Computed values

| Formula | Symmetry | Theory | Remark | Result | experiment |
|---|---|---|---|---|---|
| CoPd | I41/amd | r2SCAN | - | maximum on-site magnetic moment 2.18 μB; magnetization 1.03 T; Fermi-level spin polarization magnitude 65 %; lowest energy among non-FM spin configurations, referenced to FM 96 meV per magnetic atom | CoPd (phase not stated): saturation moment per atom = 1.16 μB; CoPd (phase not stated): ordered moment = 2 μB (for Co, neutron diffraction) |
| AgIrF6 | R-3, #148 | r²SCAN+rVV10 | - | maximum on-site magnetic moment 0.79 μB; magnetization 0.21 T; Fermi-level spin polarization magnitude 100 %; lowest energy among non-FM spin configurations, referenced to FM 14.4 meV per magnetic atom | - |
| LiCrS2 | P-3m1, #164 | r2SCAN | - | maximum on-site magnetic moment 2.69 μB; magnetization 0.00 T | ordered moment = 2.26 μB (powder, for Cr, neutron diffraction) |
| Sr2Mn5As4F2 | P-4m2, #115 | r2SCAN | the magnetic order is undecided | maximum on-site magnetic moment 4.24 μB; magnetization 0.23 T; lowest energy among non-FM spin configurations, referenced to FM -431 meV per magnetic atom | - |
| Ni2Al2O5 | C2/m, #12 | r²SCAN+U | - | maximum on-site magnetic moment 1.65 μB; magnetization 0.00 T; lowest energy among non-FM spin configurations, referenced to FM -76 meV per magnetic atom | - |
| Na2CrS2 | Ibam, #72 | r2SCAN | - | maximum on-site magnetic moment 3.07 μB; magnetization 0.00 T; lowest energy among non-FM spin configurations, referenced to FM -191 meV per magnetic atom | - |
| Cs2ZnPdCl6 | Fm-3m | r2SCAN | - | maximum on-site magnetic moment 1.15 μB; magnetization 0.00 T; lowest energy among non-FM spin configurations, referenced to FM -114 meV per magnetic atom | - |
| Mn2CrOsO6 | R3, #146 | r²SCAN+U | - | maximum on-site magnetic moment 4.04 μB; magnetization 0.43 T; lowest energy among non-FM spin configurations, referenced to FM -9 meV per magnetic atom | - |
| potassium nonachlorodimolybdate(III) (K3Mo2Cl9) | R3, #146 | r²SCAN+U | - | maximum on-site magnetic moment 2.07 μB; magnetization 0.00 T; lowest energy among non-FM spin configurations, referenced to FM -44 meV per magnetic atom | - |
| Cu2MnFeS4 | I-42m, #121 | r2SCAN | - | maximum on-site magnetic moment 3.69 μB; magnetization 0.08 T; Fermi-level spin polarization magnitude 68 %; lowest energy among non-FM spin configurations, referenced to FM -92 meV per magnetic atom | - |
| MgOs2O6 | P312 | r2SCAN | - | maximum on-site magnetic moment 0.97 μB; magnetization 0.00 T; Fermi-level spin polarization magnitude 63 %; lowest energy among non-FM spin configurations, referenced to FM -134 meV per magnetic atom | - |
| TiSeBr | Pm, #6 | r2SCAN | - | maximum on-site magnetic moment 0.89 μB; Fermi-level spin polarization magnitude 100 % | - |